First-principles data

Task: estimate the DFT (PBE) result for TiO2 (Fd-3m).
Answer: volume 25 Å³ per atom
In the lab, TiO2 (P42/mnm) shows a volume of 10.41 Å³/atom (diffraction).